First-principles data

zincblende GaAs by r2SCANh -> ε(0) 12.7; vs measured: static permittivity = 13.1 (cubic)
full-Heusler Ni<sub>2</sub>TiIn by rev-vdW-DF2 -> volume 14.1 A^3/atom
Ta<sub>4</sub>AlC<sub>3</sub> MAX phase by DFT (LDA) -> enthalpy of formation -0.66 eV/atom
1T-ZrS2 in P-3m1 by r2SCAN+D3 (remark: of the electrons alone, at long wavelengths) -> n 2.85, birefringence Δn 0.836; vs measured: refractive index = 3.14 (in the basal plane)
forsterite (Mg<sub>2</sub>SiO<sub>4</sub>) by r2SCAN0 -> bulk elastic modulus 139 GPa; vs measured: bulk modulus = 130 GPa (olivine, Voigt-Reuss-Hill average)
cyanospinel K<sub>2</sub>Hg(CN)<sub>4</sub> by HSE06, corrected for spin-orbit coupling -> enthalpy of formation 0.02 eV/atom; vs measured: formation enthalpy = -32.2 kJ/mol
pyrite-type OsTe<sub>2</sub>, structure from r2SCAN relaxation by PBEsol with its own U and V -> calculated energy gap 0.27 eV
mullite-type Bi<sub>2</sub>Fe<sub>4</sub>O<sub>9</sub> by B3LYP -> enthalpy of formation -1.62 eV/atom
NaBaP3O9 in P212121, on the r2SCAN structure by HISS -> calculated lowest direct bandgap 8.54 eV
rocksalt SnTe in Fm-3m by BEEF-vdW (remark: negative for an imaginary frequency, so the structure is unstable in this method) -> Γ-point TO mode frequency -58.3 cm-1; vs measured: zone-centre TO phonon = 3.2 meV (rock salt, 4 K)
rock-salt MnO in Fm-3m by r2SCAN+D4 (remark: in its own antiferromagnetic order) -> net magnetization 0.00 μ_B/atom
titanite-type CaSi<sub>2</sub>O<sub>5</sub> in C2/c by optB88-vdW -> isotropic modulus of rigidity 64.3 GPa, orientation-averaged Young's modulus 171 GPa, polycrystalline Poisson's ratio ν 0.331, c<sub>11</sub> 258 GPa, c<sub>12</sub> 86.4 GPa, c<sub>13</sub> 89.6 GPa
β-CdTeO3 in Pnma by DFT-PBE -> volume 15.8 A^3/atom; vs measured: volume = 14.95 Å³/atom (293 K, diffraction)
RbSc(SeO<sub>3</sub>)<sub>2</sub> in P6<sub>3</sub>mc, structure from r2SCAN relaxation by CAM-B3LYP -> calculated energy gap 9.14 eV; vs measured: optical gap = 4.9 eV (298 K, UV-vis diffuse reflectance)
Co3Al2Si3O12 in Ia-3d by DFT-PBEsol -> c<sub>33</sub> 298 GPa, c<sub>44</sub> 83.9 GPa, c<sub>66</sub> 83.9 GPa
wurtzite CdSe in P63mc by r2SCAN+D3 -> calculated energy gap 1.14 eV; vs measured: band gap = 1.7 eV (bulk)
GdB6 in Pm-3m by RPBE -> lattice parameter along the a axis 4.142 angstrom; vs measured: a = 4.13 Å (CaB6 type (D21))
Nb2AlC MAX phase in P63/mmc by BLYP -> bulk elastic modulus 156 GPa; vs measured: bulk modulus = 165 GPa (polycrystal, ultrasonic speeds of sound)
body-centered cubic Mo by HSEsol -> volume 15.2 A^3/atom; vs measured: volume = 15.58 Å³/atom (diffraction)
CsLu7Se11 in Cmce by BEEF-vdW -> volume 29.7 A^3/atom; vs measured: volume = 28.19 Å³/atom (293 K, diffraction)
NbAu<sub>2</sub> in P6/mmm by RPBE -> volume 17.9 A^3/atom; vs measured: volume = 16.89 Å³/atom (diffraction)
fluorite CaF<sub>2</sub> by DFT-PBE -> bulk elastic modulus 78 GPa; vs measured: bulk modulus = 82.71 GPa (single crystal)
xenotime ErPO<sub>4</sub> by SCAN (remark: 4f levels left out) -> calculated lowest direct bandgap 6.90 eV
BaV<sub>2</sub>O<sub>6</sub>·H<sub>2</sub>O in P2<sub>1</sub>2<sub>1</sub>2<sub>1</sub> by DFT-r2SCAN -> lattice parameter along the a axis 7.389 angstrom, lattice parameter b 9.000 angstrom, unit-cell parameter c 9.784 angstrom